First-principles data

At the PW91 level, the (0 1 0) surface of In3PAs2 in Imm2 (6.4 Å film) shows an electron affinity of 4.4 eV.

At the r²SCAN+D3(BJ) level, gamma-indium monoselenide shows an a of 4.023 Å and a lattice constant c of 25.30 Å. In the lab, it shows a = 4, c = 24.946 Å (γ-3R, single crystal).

According to PET-OMat-S (machine-learned potential), Fe2CoO3 in I4/mmm has a Hill-averaged shear modulus GH of 46.79 GPa, a VRH-averaged elastic modulus E of 126.2 GPa, an elastic stiffness c11 of 178.6 GPa, an elastic stiffness c12 of 86.05 GPa, an elastic stiffness c13 of 140.3 GPa and an elastic stiffness c33 of 228.1 GPa.

At the r2SCAN meta-GGA level, the (1 1 0) surface of FeCoPd2 in Pmmm (4.4 Å film) shows a DOS within ~0.2 eV of EF of 0.527 states/eV per atom, an electron spin polarization in an energy window around EF of -40.51 % and a largest local magnetic moment (spin contribution) of 3.368 μ_B.

At the DFT (PBEsol) level, the (1 0 0) surface of Al3PAs2 in I-4m2 (4.0 Å film) shows a mean nearest-neighbour distance of 2.357 Å, a vertical distance between the film's topmost and bottommost nuclei of 2.634 Å and a minimum distance between any two atoms of 2.295 Å.

At the DFT (PBE) level, Al7P3Sb2As2 in P1 shows a harmonic average of the effective mass of holes over crystal directions of 0.315 m_0 and a mixing enthalpy with respect to C2 Al7P3As4 and C2 Al7P3Sb4 of 9.505 meV atom⁻¹.

According to MACE-MPA-0+D3(BJ) (machine-learned potential), thortveitite (scandium disilicate) in C2/m has a volume per atom of 12 Å³/atom. Experiment gives Sc2Si2O7 (C2/m) a volume of 11.47 Å³/atom (diffraction).

At the DFT (PBE) level, the (1 1 0) surface of fcc cobalt (4.9 Å film) shows a DOS within ~0.2 eV of EF of 1.195 states/eV per atom, an electron spin polarization in an energy window around EF of -72.56 % and a largest local magnetic moment (spin contribution) of 1.832 μ_B.